We ran DFT-PBE on rock-salt SrO and found that its shear modulus (Hill average) is 56.26 GPa, its Young's modulus (Hill average) is 137.8 GPa, its elastic constant C11 is 160.6 GPa, its elastic constant C12 is 45.03 GPa and its elastic constant C44 is 55.26 GPa. Experimentally, SrO (Fm-3m) has a shear modulus of 58.72 GPa (rock salt, single crystal, 300 K, Hill average from single-crystal constants, ultrasonic pulse), a Young's modulus of 143 GPa (cubic, 293 K, polycrystal average from single-crystal data), a C11 of 160.1 GPa (cubic, single crystal, 300 K), a C12 of 43.5 GPa (rock salt, single crystal) and a C44 of 56 GPa (single crystal, single-crystal ultrasonics). We ran rev-vdW-DF2 on orthorhombic Al1 Br2 Pb2 Pd3 [Imm2, no. 44] (under an applied pressure of 4.5 GPa) and found that its density of states within about 0.2 eV of the Fermi level is 0.350 states/eV per atom. When trigonal Al1 Gd1 O3 [P3m1, no. 156] is calculated with DFT (LDA), the hole mass (harmonic mean over directions) is 1.615 m_e and the largest spin moment on one atom is 6.763 μB. In the lab, Al1 Gd1 O3 (Pnma) shows an ordered moment of 6.1 μB (for Gd, below 0.83 of the Néel temperature, neutron diffraction). When orthorhombic Se1 Te2 Zn3 [Imm2, no. 44] is calculated with Stillinger-Weber (force field), the shear modulus (Hill average) is 28.30 GPa, the Young's modulus (Hill average) is 74.73 GPa, the Poisson's ratio (Hill average) is 0.320, the longitudinal speed of sound in a polycrystal is 4.390 km/s, the transverse speed of sound in a polycrystal is 2.258 km/s and the elastic Debye temperature is 252.7 K. When C15 CaIr2 [Fd-3m] is calculated with DFT-PBEsol, the volume is 17.5 Å³ per atom. We ran PET-OMat-S (machine-learned potential) on trigonal B6 N1 Sb5 [P3m1, no. 156] (remark: without LO-TO splitting) and found that its highest zone-center phonon frequency is 916 cm⁻¹. When BaCa2PAs [P4mm] (+1.6% biaxial strain in the (100) plane) is calculated with DFT-PBE, the volume is 37.6 Å³ per atom. We ran EAM (force field) on cubic Cu1 Zr1 [Pm-3m, no. 221] (uniaxial strain ∥ [110]: -1.6%) and found that its volume is 16.6 Å³ per atom. When monoclinic C1 Si2 [C2/m, no. 12] is calculated with DFT-PBE, the density is 2.803 g/cm³, the mean distance to the nearest neighbour is 1.821 Å, the lattice constant a is 11.30 Å, the lattice constant b is 3.240 Å, the lattice constant c is 4.897 Å and the β of the conventional cell is 115.7 °. When L12 NbCo₃ [Pm-3m, no. 221] is calculated with DFT-PBEsol, the lowest optical phonon at the zone centre (negative if imaginary) is 191.3 cm⁻¹. When TaVS5 [Pm] (at 9 GPa) is calculated with DFT (LDA), the volume is 15.8 Å³ per atom. When ZrTiSi2 [Pmmn] (at 8 GPa) is calculated with DFT-PBEsol, the lattice constant a is 3.629 Å, the lattice constant b is 7.338 Å, the lattice constant c is 4.602 Å, the density is 5.292 g/cm³, the mean distance to the nearest neighbour is 2.571 Å and the shortest distance from Zr to its first shell of neighbours is 2.694 Å.